Simulation summary

Crystal  Symmetry  Case  measured  Theory  Remark  Result
strontium calcium oxide (SrCa4O5)  C2/m  -  -  r²SCAN  -  largest principal value of the r2SCAN BTE lattice thermal conductivity tensor at 300 K 9.58 W/m-K
barium tantalum oxide (Ba4Ta25O40)  P2/m  -  -  r2SCAN, from the optical spectrum  -  plasma frequency of the Drude term 1.99 eV
lead aluminate  Ama2  -  -  r2SCAN0  without LO-TO splitting  ω_max(Γ) 917 cm-1
α-LiAlO2  R-3m  -  -  r²SCAN  -  net magnetic moment μ 0.0 μB per atom
Ti2O3  C2/c  -  -  r2SCAN+U  -  calculated Kane parameter E_p for the transition across the lowest direct bandgap 0.02 eV; calculated absorption onset relative to the band gap 0.10 eV; Δn at 589 nm 0.190; optical constant n at 589 nm 2.33
silver indium gallium oxide (Ag2InGaO4)  P2/m  -  -  HSE  -  calculated minimum direct band gap 1.79 eV; calculated band gap in the presence of spin-orbit coupling 1.68 eV; theoretical density 7.20 g/cm3; energy above the convex hull of competing phases 28 meV atom⁻¹
lanthanum gallium selenide (LaGaSe2)  Pm  (010) face  -  r²SCAN  -  surface energy γ 0.6 J/m2
C15 Co2Hf  -  -  bulk modulus = 167 GPa  r²SCAN  -  K_0 184 GPa
NaTaO3  R-3c  -  NaTaO3 (Pnma): volume = 11.74 Å³/atom (diffraction)  B3LYP  -  average volume per atom 12 Å³ per atom
Zr3SnO8  P2  -  -  HSE  -  calculated bandgap energy 5.2 eV
inverse spinel NiFe2O4  Imma  -  NiFe2O4 (inverse spinel, Fd-3m): thermal conductivity = 3.8 W/(m K) (298 K, approximate value)  r2SCAN+U  without scattering by spins  lattice thermal conductivity along the a axis at 300 K from the Boltzmann transport equation with r2SCAN+U 29.84 W/m-K; lattice contribution to the thermal conductivity along b at 300 K (Peierls–Boltzmann equation, r2SCAN with a Hubbard U correction) 29.43 W/m-K; κ_L along c at 300 K (r2SCAN+U, phonon BTE) 27.74 W/m-K; lattice thermal conductivity along the most conductive direction at 300 K (BTE, r2SCAN+U) 29.84 W/m-K; directionally averaged isotopically pure lattice thermal conductivity κ_lat at 300 K from the Boltzmann transport equation with r²SCAN+U 29.29 W/m-K
sodium tungsten nitride (Na3WN3)  Cc  -  -  HSE  -  aa component of the lattice thermal conductivity tensor at 300 K (phonon Boltzmann equation, DFT-HSE06) 1.46 W/m-K; BTE-calculated LTC along the b axis at 300 K using HSE06 1.12 W/m-K; HSE06 lattice thermal conductivity κ_lat in the c direction at 300 K from the phonon Boltzmann equation 1.53 W/m-K; phonon mean-free-path at a normalised accumulated thermal conductivity of 0.5 at 300 K (Peierls–Boltzmann equation, HSE06) 16.2 nm; average isotopically pure lattice thermal conductivity at 300 K (BTE, HSE06) 1.41 W/m-K; relative weight of the four-phonon channel in the scattering of phonons that carry heat, from HSE06-based Boltzmann transport at 300 K 17.4 %
Zr12Tl3Sn  Pmmm  (112) surface  -  r²SCAN  -  workfunction 3.6 eV
CaV13O18  P1  -  -  r2SCAN+U  -  elastic shear modulus 80 GPa; Young's modulus 200 GPa
hafnium titanium nitride (HfTiN2)  P63/mmc  -  -  r²SCAN  -  enthalpy of formation -1.9 eV per atom
pyrochlore scandium pyrogermanate  -  -  -  r2SCAN0  -  ion-clamped dielectric constant 3.88; lowest zone-center optical phonon frequency 35 cm-1; maximum zone-center phonon frequency with LO-TO splitting 883 cm-1